In the lab, AgTi (P4/nmm) shows a formation enthalpy of -3.199 kJ/mol (powder, direct synthesis calorimetry). gamma-CuTi-type AgTi was studied in DFT (r2SCAN), where its E_f equals -0.06 eV/atom.

Within hybrid DFT (HSE06), BaSnWO6 [P312] (remark: without LO-TO splitting) is found to have a highest phonon wavenumber at q = 0 (without LO–TO splitting) of 801 1/cm.

Ba2ScBiO6 [R-3] (biaxially strained by +2% in the (0001) plane) was studied in M05-2X, where its calculated energy gap equals 6.63 eV.

Within SevenNet-l3i5 (machine-learned potential), KIrSe2 [P-3m1] (remark: without LO-TO splitting) is found to have a highest phonon wavenumber at q = 0 (without LO–TO splitting) of 201 1/cm.

In2Ga2PAs3 [R3m] (+2% biaxial strain in the (10-10) plane) was studied in PET-OMAD-S (machine-learned potential), where its strain energy per atom equals 6.904 meV atom⁻¹ and its half-trace of the in-plane stress tensor (compression negative) equals 2.190 GPa.

Within DFT-LDA, Zn5Se4Te [R3m] is found to have a m_h* (harmonic average over directions) of 0.234 mₑ.

Within rVV10, Zn2SiGeSe6 [R3] (+0.75% [0001] uniaxial strain) is found to have an average volume per atom of 23.2 Å³ per atom.

When ZnO (P63mc) is measured, the band gap is 3.37 eV (wurtzite). Within rSCAN, wurtzite ZnO [P63mc] is found to have a calculated energy gap of 1.26 eV.

Within MACE-MPA-0 (machine-learned potential), GaInS2 [R-3m] is found to have an elastic stiffness constant C44 of 13.19 GPa, a Poisson's ratio from the Hill-averaged bulk and shear moduli of 0.346, a polycrystalline longitudinal sound velocity of 3.999 km/s, a transverse sound velocity v_t of the polycrystalline aggregate of 1.940 km/s and a θ_D from elastic constants of 232.7 K.

Within hybrid DFT (HSE06), Ga3N2P [P31m] is found to have a calculated minimum direct energy gap of 1.121 eV.

ZrAl3-type Pd3In (biaxially strained by -2% in the (100) plane) was studied in DFT (r2SCAN), where its lowest zone-center optical phonon frequency (negative if imaginary) equals 98.42 1/cm.

Within DFT (PBEsol), Au2Ag2Al [I4/mmm] is found to have a bulk resistivity at room temperature of 6.1 micro-ohm cm.

In2AlGaTe4 [P1] was studied in DFT (PBEsol), where its calculated energy gap equals 0.16 eV.

Y3LuSb2Te2 [Cm] was studied in PET-OMAD-S (machine-learned potential), where its G_VRH equals 23.64 GPa, its Young's modulus (Voigt–Reuss–Hill average) equals 62.72 GPa, its maximum zone-centre vibrational frequency of the computational cell equals 174.9 1/cm, its Poisson's ratio from the Hill-averaged bulk and shear moduli equals 0.327, its polycrystalline longitudinal sound velocity equals 3.632 km/s and its transverse sound velocity v_t of the polycrystalline aggregate equals 1.843 km/s.

Within LDA (VWN), CaLuS2 [P63/mmc] is found to have a N(E) within ~0.2 eV of E_F of 0.343 states/eV per atom.

Within DFT (PBEsol), Hf2Ti3Pt [R-3m] is found to have an elastic stiffness constant C33 of 247.8 GPa, an elastic stiffness constant C44 of 60.81 GPa, a Poisson's ratio from the Hill-averaged bulk and shear moduli of 0.329, a polycrystalline longitudinal sound velocity of 4.482 km/s, a transverse sound velocity v_t of the polycrystalline aggregate of 2.263 km/s and a θ_D from elastic constants of 289.9 K.